DFT results

HSE06@PBE predicts that 2H-SiC (-2.25% biaxial strain parallel to (10$\bar{1}$0)) has a calculated band gap of 3.1 eV. Experimentally, unstrained SiC (2H, P63mc) has a band gap of 3.2 eV.
PBEsol predicts that AgHF$_2$ in #166 has a calculated band gap of 1.4 eV.
PBE gives α-GeTe (-1% biaxial strain parallel to (0001)) a calculated band gap of 0.5 eV. As measured, unstrained GeTe (R3m) has an optical gap of 0.8 eV (crystalline, approximate absorption edge, probably Burstein-shifted above the true gap).
GW (G0W0@PBEsol) predicts that SrMg$_2$N$_2$ in #164 has a calculated band gap of 2.8 eV.
TASK gives antifluorite Na2Se in Fm-3m a calculated band gap of 4.6 eV.
GW (G0W0@PBEsol) predicts that ScPdSb in #216 (with the lattice vectors of ScNiSb) has a calculated band gap of 0.5 eV. Experiment gives unstrained ScPdSb (F-43m) a band gap of 0.23 eV.
vdW-DF gives fcc Ca in #225 ([001]–[110] shear strain: +1.5%) a calculated band gap of 0.0 eV. Measurements on unstrained Ca (Fm-3m) find a band gap of 0 eV (a metal, no gap).
HSE03 gives zinc blende InP in #216 (uniaxial [111] strain of -1.2%) a calculated band gap of 1.2 eV. Experiment gives unstrained InP (zincblende, F-43m) a band gap of 1.29 eV (300 K).
PBEsol gives BAl$_2$P$_2$As in #119 a calculated band gap of 0.6 eV.
PBEsol gives rutile MgF$_2$ (under 3 GPa) a calculated band gap of 7.1 eV. In experiments on MgF2 (P42/mnm) at ambient pressure, the band gap is 12.0 eV.
PBEsol gives Zn2SeTe in P-4m2 (at 2 GPa) a calculated band gap of 1.0 eV. Experiment gives ZnSe0.5Te0.5 (alloy, F-43m) at ambient pressure a band gap of 2.12 eV.
r²SCAN gives B1 LaP (uniaxial [001] strain of -0.75%) (remark: doubtful: the gap is so narrow that the bands may be crossed or inverted) a calculated band gap of 0.1 eV.
GW (G0W0@PBE) gives zinc blende CdTe a calculated band gap of 1.4 eV. Experimentally, it has a band gap of 1.44 eV.
PBE0@PBE gives inverse perovskite LiBaF$_3$ (under 4 GPa) a calculated band gap of 9.7 eV. Measurements on LiBaF3 (Pm-3m) at ambient pressure find a band gap of 9.8 eV.
LDA gives wulfenite (PbMoO4) in I41/a a calculated band gap of 2.4 eV.
HSE06@PBE predicts that B$_3$N$_2$P in #119 (+1% biaxial strain parallel to (100)) has a calculated band gap of 2.0 eV.
LDA predicts that SrCu$_2$Se$_2$ in #139 (with the lattice vectors of BaCu$_2$Se$_2$) has a calculated band gap of 0.4 eV.
HSE06 gives InAlP2 in P-4m2 (+1.6% uniaxial strain along [110]) a calculated band gap of 2.2 eV. In the lab, Al0.5In0.5P (alloy, F-43m) shows a smallest direct gap of 2.61 eV (film, 6e+17 carriers per cm³, p-type cladding layer in laser structure, photoreflectance).
HSE06@PBE gives Cs$_2$AgBiCl$_6$ double perovskite (under 1 GPa) a calculated band gap of 2.7 eV. Experimentally, Cs2AgBiCl6 (Fm-3m) at ambient pressure has a band gap of 2.8 eV (indirect).
GW (G0W0@PBEsol) predicts that half-Heusler ScNiSb in F-43m (+1% biaxial strain in the (111) plane) has a calculated band gap of 0.5 eV. In experiments on unstrained ScNiSb (F-43m), the band gap is 0.38 eV (Arrhenius fit of resistivity).
B3PW91 predicts that CdZnTe$_2$ in #156 has a calculated band gap of 1.8 eV.
LDA predicts that InGa$_2$AlAs$_4$ in #115 (with the lattice vectors of InGa$_2$AlP$_4$) has a calculated band gap of 1.0 eV.
HSE06 gives B$_2$NAs in #115 a calculated band gap of 0.8 eV.
PBE0@PBE gives cubic BaCl$_2$ a calculated band gap of 7.7 eV.
HSE06 predicts that rhombohedral BaTiO$_3$ (under 5 GPa) has a calculated band gap of 3.5 eV. Measurements on BaTiO3 (perovskite) find a band gap of 3.2 eV (approximate, undoped).
LDA gives InBN$_2$ in #115 (-0.5% biaxial strain parallel to (110)) a calculated band gap of 0.9 eV.
PBEsol predicts that Sr3CaO4 in Pm-3m has a calculated band gap of 3.2 eV.
r²SCAN gives Ru$_2$AlSi in #123 (periodic 2/2 multilayer) a calculated band gap of 0.0 eV.
PBEsol predicts that AlH$_3$ in #167 has a calculated band gap of 2.3 eV. In the lab, AlH3 (R-3c) shows an optical gap of 3.72 eV (powder, UV-vis diffuse reflectance absorption edge).
HSE06 predicts that wakefieldite (YVO$_4$) has a calculated band gap of 4.5 eV. In experiments on it, the band gap is 3.8 eV.
GFN1-xTB (tight binding) gives zinc blende BP in #216 (uniaxial [111] strain of +0.75%) a calculated band gap of 2.1 eV. In experiments on unstrained BP (F-43m), the band gap is 2.0 eV (298 K).
WC gives TiSb2 in I4/mcm a calculated band gap of 0.0 eV.